Computed values

Compound, Symmetry, Case, Theory, Result, lab value
WC-type ZrTe, -, -, r²SCAN, volume 24.3 Å3/atom, volume = 23.63 Å³/atom (diffraction)
NiCl2, I212121, -, PBE, heat of formation -0.55 eV/atom, "NiCl2 (R-3m): formation enthalpy = -75.5 kcal/mol, or -1.09 eV/atom (298 K)"
SrCoTi2O6, R3, -, r²SCAN+U, maximum atomic magnetic moment μ_max 2.63 μB; magnetic polarization J 0.00 T; energy of the lowest non-ferromagnetic order relative to the ferromagnetic state -2 meV per magnetic atom, -
Co₆S₇ (cobalt sulfide), R3m, -, r²SCAN, volume 16.5 Å3/atom, -
intermetallic FeRuIr, P2/m, -, r²SCAN, heat of formation -0.07 eV/atom, -
intermetallic TbRhBi, P6₃mc, compare: structure, RPBE against the same structure, RPBE energy above the lower-energy polymorph in the attempt's report 47 meV/atom, -
K₂NiMnO₄ (potassium nickel manganese oxide), I4̄, -, r²SCAN, ρ 3.65 g/cm3; atomization energy per atom 4.25 eV/atom; electronic DOS g(EF) 0.057 per eV per atom, -
Ba₄Ru₃O₁₀ (barium ruthenium oxide), Cmce, -, a test of r²SCAN's magnetic order (no splitting calculated), mean AM spin splitting at the HSE06 level 0.000 eV, -
LiCaVO₄ (lithium calcium vanadium oxide), I4̄, -, r²SCAN+U, calculated electronic band gap 3.72 eV, -
Hg₂AsF₆, Cmmm, -, r²SCAN, volume 21.0 Å3/atom, -
Ag₂CaGeS₄, Pmn2₁, -, r²SCAN, ρ 3.94 g/cm3; energy above the lowest-energy combination of other phases 43 meV/atom; atomization energy per atom 3.75 eV/atom, -
Ge₂MoCl₇, P3, -, r²SCAN+D4, heat of formation -0.97 eV/atom, -
intermetallic Ni₃Al, I4/mmm, -, r²SCAN, volume 11.0 Å3/atom, -
Ni₂O₅P, I4₁/amd, -, PBE, bulk elastic modulus 164 GPa, -
CuMnF₄ (copper manganese fluoride), I4/mcm, element: Cu, r²SCAN+U+V, mean r2SCAN linear-response U 6.18 eV; average metal–ligand intersite Hubbard V from linear response (r2SCAN) 1.23 eV, -
Sr₄NiCo₂O₉ (strontium nickel cobalt oxide), C2/m, -, r²SCAN, maximum atomic magnetic moment μ_max 2.49 μB; magnetic polarization J 0.01 T; modulus of the electron spin polarization P(EF) 4 %; energy of the lowest non-ferromagnetic order relative to the ferromagnetic state -12 meV per magnetic atom, -
ThIr, Cmcm, -, r²SCAN, bulk elastic modulus 139 GPa, -
Sr₂PH, R3̄m, -, GW (G0W0 from r²SCAN), calculated electronic band gap 2.45 eV, -
RbGd₂F₇ (rubidium gadolinium fluoride), C2/m, -, PBE, maximum atomic magnetic moment μ_max 6.83 μB; magnetic polarization J 1.11 T; energy of the lowest non-ferromagnetic order relative to the ferromagnetic state 0.0 meV per magnetic atom, -
CaFe₂O₄ (calcium iron oxide), Cmc2₁, -, r²SCAN+U, volume 13.3 Å3/atom, -
LiClO₄·H₂O, C2/c, -, r²SCAN, magnetization M 0.00 μB/atom, -
Cs₃NiS₃ (cesium nickel sulfide), C2/m, -, r²SCAN, magnetization M 0.00 μB/atom, -
Ba₂NH, R3̄m, -, DD-r²SCANH with spin-orbit coupling, excess of the smallest direct bandgap over the fundamental bandgap at the DD-r2SCANH level 0.28 eV, -
BaCdC₂O₆, R3̄c, -, DD-r²SCANH with spin-orbit coupling, calculated electronic band gap 7.71 eV, -
BeSiN₂, P4̄m2, -, HSE06, heat of formation -1.30 eV/atom, -
NaBiS2, Fd-3m, -, PBE, calculated electronic band gap 1.75 eV, "NaBiS2 (alloy, Fm-3m): band gap = 1.4 eV (nanostructure, optical absorption)"
YBr, R-3m, -, r²SCAN+rVV10, volume 30.4 Å3/atom, -
TiMnO₂F₂, Pmmm, -, r²SCAN+U, maximum atomic magnetic moment μ_max 4.18 μB; magnetic polarization J 0.00 T; energy of the lowest non-ferromagnetic order relative to the ferromagnetic state -22 meV per magnetic atom, -
Cs5GdTe4, I-4, -, PBE, maximum atomic magnetic moment μ_max 6.96 μB; magnetic polarization J 0.14 T; energy of the lowest non-ferromagnetic order relative to the ferromagnetic state 0.0 meV per magnetic atom, -
RbNaTe (rubidium sodium telluride), P4/nmm, -, r²SCAN, calculated electronic band gap 2.53 eV, -
CoOF, Pmn2₁, -, r²SCAN+U, maximum atomic magnetic moment μ_max 2.82 μB; magnetic polarization J 0.00 T; energy of the lowest non-ferromagnetic order relative to the ferromagnetic state -233 meV per magnetic atom, -
Cu₄NiO₅ (copper nickel oxide), C2, -, r²SCAN, volume 9.9 Å3/atom, -